Calculated properties

Ga2AlN3 [Imm2], temperature: 300 by HSE06 => lattice thermal conductivity in its best direction at 300 K by the Boltzmann equation in HSE06 152.18 W/(m K), mean lattice thermal conductivity with one isotope of each element at 300 K by the Boltzmann equation in HSE06 138.83 W/(m K), share of the heat-carrying phonons' scattering that is by four-phonon collisions at 300 K by the Boltzmann equation in HSE06 2.0 %, free path beyond which half of the heat is carried at 300 K by the Boltzmann equation in HSE06 376.7 nm, lattice thermal conductivity along a at 300 K by the Boltzmann equation in HSE06 152.18 W/(m K), lattice thermal conductivity along b at 300 K by the Boltzmann equation in HSE06 115.27 W/(m K)
CdZnTe2 [I-42d] by HSE06 => lattice thermal conductivity in its best direction at 300 K by the Boltzmann equation in HSE06 6.07 W/(m K)
AgAl3As2Te2 [P-4m2] by HSE06 => lattice thermal conductivity in its best direction at 300 K by the Boltzmann equation in HSE06 4.31 W/(m K)
calcium ferrite-type CaAl$_2$O$_4$ by HSE06 => lattice thermal conductivity in its best direction at 300 K by the Boltzmann equation in HSE06 21.48 W/(m K)
trigonal MgCd$_7$O$_8$ [P3m1] by HSE06 => lattice thermal conductivity in its best direction at 300 K by the Boltzmann equation in HSE06 11.71 W/(m K)
Nb3Sb2Te5 [I-43m], temperature: 300 by HSE06 => lattice thermal conductivity in its best direction at 300 K by the Boltzmann equation in HSE06 11.71 W/(m K), mean lattice thermal conductivity with one isotope of each element at 300 K by the Boltzmann equation in HSE06 12.85 W/(m K), share of the heat-carrying phonons' scattering that is by four-phonon collisions at 300 K by the Boltzmann equation in HSE06 1.0 %, free path beyond which half of the heat is carried at 300 K by the Boltzmann equation in HSE06 141.5 nm, lattice thermal conductivity along a at 300 K by the Boltzmann equation in HSE06 11.71 W/(m K), lattice thermal conductivity along b at 300 K by the Boltzmann equation in HSE06 11.71 W/(m K)
trigonal Sr$_2$SCl$_2$ [P$\bar{3}$m1], temperature: 300 by HSE06+D3 => lattice thermal conductivity in its best direction at 300 K by the Boltzmann equation in HSE06 2.09 W/(m K), mean lattice thermal conductivity with one isotope of each element at 300 K by the Boltzmann equation in HSE06 2.02 W/(m K), share of the heat-carrying phonons' scattering that is by four-phonon collisions at 300 K by the Boltzmann equation in HSE06 17.0 %, free path beyond which half of the heat is carried at 300 K by the Boltzmann equation in HSE06 8.6 nm, lattice thermal conductivity along a at 300 K by the Boltzmann equation in HSE06 2.09 W/(m K), lattice thermal conductivity along b at 300 K by the Boltzmann equation in HSE06 2.09 W/(m K)
CdHfO3 [R-3], temperature: 300 by HSE06 => lattice thermal conductivity in its best direction at 300 K by the Boltzmann equation in HSE06 6.63 W/(m K), mean lattice thermal conductivity with one isotope of each element at 300 K by the Boltzmann equation in HSE06 6.13 W/(m K), share of the heat-carrying phonons' scattering that is by four-phonon collisions at 300 K by the Boltzmann equation in HSE06 8.6 %, free path beyond which half of the heat is carried at 300 K by the Boltzmann equation in HSE06 63.9 nm, lattice thermal conductivity along a at 300 K by the Boltzmann equation in HSE06 6.63 W/(m K), lattice thermal conductivity along b at 300 K by the Boltzmann equation in HSE06 6.63 W/(m K)
Hg3SeS2 [Cc], temperature: 300 by HSE06 (remark: k-mesh untested) => lattice thermal conductivity in its best direction at 300 K by the Boltzmann equation in HSE06 0.93 W/(m K), mean lattice thermal conductivity with one isotope of each element at 300 K by the Boltzmann equation in HSE06 0.83 W/(m K), lattice thermal conductivity along a at 300 K by the Boltzmann equation in HSE06 0.80 W/(m K), lattice thermal conductivity along b at 300 K by the Boltzmann equation in HSE06 0.76 W/(m K), lattice thermal conductivity along c at 300 K by the Boltzmann equation in HSE06 0.87 W/(m K)
elpasolite Rb$_2$NaCuF$_6$, temperature: 300 by HSE06 (remark: without scattering by spins) => lattice thermal conductivity in its best direction at 300 K by the Boltzmann equation in HSE06 2.00 W/(m K), mean lattice thermal conductivity with one isotope of each element at 300 K by the Boltzmann equation in HSE06 2.01 W/(m K), lattice thermal conductivity along a at 300 K by the Boltzmann equation in HSE06 2.00 W/(m K), lattice thermal conductivity along b at 300 K by the Boltzmann equation in HSE06 2.00 W/(m K), lattice thermal conductivity along c at 300 K by the Boltzmann equation in HSE06 2.00 W/(m K)
rhombohedral Mg$_2$InTaO$_6$ [R3] by HSE06 => lattice thermal conductivity in its best direction at 300 K by the Boltzmann equation in HSE06 8.36 W/(m K)
monoclinic zinc tungstate [P2/c], temperature: 300 by HSE06 => lattice thermal conductivity in its best direction at 300 K by the Boltzmann equation in HSE06 5.54 W/(m K), mean lattice thermal conductivity with one isotope of each element at 300 K by the Boltzmann equation in HSE06 3.67 W/(m K), share of the heat-carrying phonons' scattering that is by four-phonon collisions at 300 K by the Boltzmann equation in HSE06 11.0 %, free path beyond which half of the heat is carried at 300 K by the Boltzmann equation in HSE06 8.1 nm, lattice thermal conductivity along a at 300 K by the Boltzmann equation in HSE06 3.55 W/(m K), lattice thermal conductivity along b at 300 K by the Boltzmann equation in HSE06 1.94 W/(m K); vs experiment: thermal conductivity 4.76 W/(m K) (along a, 300 K, steady-state longitudinal heat flow)